First-principles data

Within DFT (r2SCAN), CeRu₄P₁₂ (#204) (at 2 gigapascals) is found to have a lowest optical phonon at the zone centre (negative if imaginary) of 86.73 cm⁻¹.
Within DFT (PBEsol), NaCuZnO₂ (#107) (at 7.5 gigapascals) is found to have a density of states within about 0.2 eV of the Fermi level of 0.147 states/eV per atom.
Within PET-OMAD-S (machine-learned potential), Si₄C₃Ge (#38) is found to have a volume of 12.6 Å³ per atom.
AlGa (#123) (at 4 gigapascals) was studied in MACE-MPA-0 (machine-learned potential) (remark: without LO-TO splitting), where its highest zone-center phonon frequency equals 253 cm⁻¹.
Within DFT (PBEsol), a sheet of GaSe is found to have a calculated smallest direct gap of 2.195 eV.
GaB₃As₂Sb₂ (#156) (at 4 gigapascals) was studied in DFT-LDA, where its density of states within about 0.2 eV of the Fermi level equals 0.051 states/eV per atom.
InAlO₃ (#161) was studied in PBE0@PBE, where its calculated band gap equals 4.52 eV.
Within GFN1-xTB (tight binding), Ru7Co (Amm2) (-0.5% uniaxial strain along [001]) is found to have an energy relative to the unstrained cell of 0.327 meV/atom and a uniaxial stress, positive in tension of -1.645 GPa.
Within DFT (PBE), cuprite Cu₂O (remark: without LO-TO splitting) is found to have a highest zone-center phonon frequency of 609 cm⁻¹. In the lab, it shows a highest zone-centre phonon of 605 cm⁻¹ (cuprite, single crystal, infrared reflectance with Kramers-Kronig transformation).
Na₂TaNbO₆ (#146) was studied in HSE06@PBE, where its calculated band gap equals 4.56 eV.
Within PBE+D3(BJ), HfZrS4 (P-3m1) (+3% biaxial strain in the (0001) plane) is found to have a lowest optical phonon at the zone centre (negative if imaginary) of 28.00 cm⁻¹.
eta2-AlCu ((001)-plane biaxial strain: +2.4%, cell clamped out of plane) was studied in rev-vdW-DF2, where its density of states within about 0.2 eV of the Fermi level equals 0.210 states/eV per atom.
Within DFT (r2SCAN), Ni₃Fe (#166) (remark: doubtful: it includes the strain energy of another functional's geometry) is found to have a formation energy of 0.00 eV per atom.
RuPd (#166) was studied in DFT-LDA (remark: doubtful: it includes the strain energy of another functional's geometry), where its energy relative to the P4/mmm structure equals -47.00 meV/atom.
Within PW91, ZnGeN₂ (#187) is found to have a density of states within about 0.2 eV of the Fermi level of 0.400 states/eV per atom.
InGaAlN₃ (#107) was studied in SevenNet-0 (machine-learned potential), where its volume equals 11.3 Å³ per atom.